DFT results

Within PET-OMAD-S (machine-learned potential), ZrTi3Si2Ge2 [Pmm2, No. 25] is found to have a heat of formation of -0.57 eV atom⁻¹.

GaAlNSb [P3m1] was studied in PET-MAD-S 1.6 (machine-learned potential) (remark: doubtful: the cell is unstable against strain in DFT), where its Hill-averaged shear modulus GH equals 21.65 GPa, its VRH-averaged elastic modulus E equals 58.55 GPa, its c11 equals 158.6 GPa, its c12 equals 75.84 GPa, its c13 equals 6.17 GPa and its c33 equals 124.0 GPa.

MnFeNi6 [P4/mmm, No. 123] was studied in PET-OMat-S (machine-learned potential), where its volume equals 11.2 Å3/atom.

Within r2SCAN+rVV10, SnGeBi4Te8 [C2/m, No. 12] (under biaxial strain of -0.75% in the (001) plane) is found to have a calculated Eg of 0.00 eV.

Within PET-OMAD-S (machine-learned potential), Ga4AlSb5 [Imm2, No. 44] is found to have a volume of 28.6 Å3/atom.

VW3 [Cmmm, No. 65] was studied in PBEsol, where its DOS near EF (about ±0.2 eV) equals 0.475 states/eV per atom.

cubic HfO2 (at a pressure of 3 GPa) was studied in PBE, where its electron effective mass m* equals 0.84 m_0.

CoNi2Al [R-3m] was studied in PBEsol, where its volume equals 11.2 Å3/atom.

Within r²SCAN, B4 MgO (under uniaxial strain of +2.4% in the [0001] direction) is found to have a lowest zone-center optical phonon frequency (negative if imaginary) of 185.7 cm-1.

Within r2SCAN+rVV10, a freestanding sheet of VOCl is found to have a magnetization M of 0.67 Bohr magnetons per atom.

Within LDA, Ce2SnS5 [Pbam, No. 55] (under biaxial strain of -0.5% in the (100) plane) is found to have a magnetization M of 0.17 Bohr magnetons per atom.

Na2LiTe3 [Cmcm, No. 63] was studied in PBEsol, where its heat of formation equals -0.67 eV atom⁻¹.

rock-salt LiBr [Fm-3m, No. 225] was studied in HSE06@PBE, where its calculated Eg (direct) equals 6.294 eV. Measurements on it find a band gap of 7.6 eV (NaCl structure).

CsCl-type CoFe was studied in LDA, where its magnetization M equals 2.19 Bohr magnetons per atom. Measurements on CoFe (Pm-3m) find a saturation moment per atom of 2.4 μB (nearly complete atomic order).

Within PBE+U, Nd3Fe5GeO14 [P3, No. 143] is found to have a cell parameter a of 8.188 Å and a lattice parameter c of 5.212 Å.

Within PET-MAD-S 1.6 (machine-learned potential), Hg3Bi2 [Pn-3m, No. 224] is found to have a volume of 34.4 Å3/atom.

Within PBE+U, Cr2TaNbO8 [Amm2, No. 38] is found to have a maximum local spin moment of 2.930 μB.

Within SevenNet-0 (machine-learned potential), KLaCd2O4 [P4/mmm, No. 123] (under uniaxial strain of +0.5% in the [100] direction) is found to have an elastic strain energy of 0.121 meV per atom and a stress along the uniaxial loading direction (positive for tension) of 0.460 GPa.

Pt3NiGe2Si2 [Pm] (-2.4% biaxial strain in the (001) plane) was studied in PBE, where its DOS near EF (about ±0.2 eV) equals 0.319 states/eV per atom, its elastic strain energy equals 13.11 meV per atom and its half-trace of the in-plane stress tensor (compression negative) equals -5.712 GPa.

Within PBEsol, IrPt2PdSi4 [Pm, No. 6] (under uniaxial strain of -0.5% in the [010] direction) is found to have a distance from Pd to its farthest first-shell neighbor of 2.911 Å and an average Poisson strain of 0.188 %.

rock-salt SnP [Fm-3m] was studied in MACE-MPA-0 (machine-learned potential), where its volume equals 21.4 Å3/atom.

Within MACE-MPA-0 (machine-learned potential), NaAuO2 [P-3m1, No. 164] (remark: without LO-TO splitting) is found to have an ω_max(Γ) of 345 cm-1.

Ta2CS [Amm2, No. 38] was studied in PBEsol, where its volume equals 14.2 Å3/atom.

Ga2Ge2Se2S3 [P3m1, No. 156] (at the lattice parameters of Sc2Ge2Se2S3) was studied in HSE06 (remark: doubtful: the step to a band edge, which was taken from another method's bands, may not hold here), where its calculated Eg (direct) equals 0.922 eV.

Within PBEsol, Zr4VN5 [R-3m, No. 166] is found to have a DOS near EF (about ±0.2 eV) of 0.451 states/eV per atom.

Within PET-OMat-S (machine-learned potential), AlBP2 [P1, No. 1] (P1-type ordering) is found to have a volume of 16.2 Å3/atom.

Within PBE, Sn2C [Imma, No. 74] is found to have a volume of 21.8 Å3/atom.

GeC [Pmma, No. 51] was studied in PBEsol, where its DOS near EF (about ±0.2 eV) equals 0.179 states/eV per atom.

Within PET-MAD-S 1.6 (machine-learned potential), GeO2 [P4_12_12, No. 92] is found to have a Hill-averaged shear modulus GH of 24.74 GPa, a VRH-averaged elastic modulus E of 51.63 GPa, a c11 of 44.71 GPa, a c12 of 0.88 GPa, a c13 of 8.99 GPa and a c33 of 42.89 GPa. As measured, GeO2 (amorphous) has a shear modulus of 18.7 GPa (glass, listed for glass transition range). As measured, GeO2 (amorphous, vitreous) has a Young's modulus of 43.3 GPa (298 K).

MoSSe [P-3m1] (+3% uniaxial strain along [0001]) was studied in PBE0, where its calculated Eg equals 1.97 eV. Measurements on MoSSe (P3m1) find an optical gap of 1.78 eV (film, 1 layer, 0 K, photoluminescence of the neutral exciton).

Within r²SCAN, Al5InN6 [P4/mmm, No. 123] is found to have a volume of 9.1 Å3/atom.

Within PET-OMat-S (machine-learned potential), SnSi2C3 [Cm, No. 8] is found to have a lowest zone-center optical phonon frequency (negative if imaginary) of 110.9 cm-1.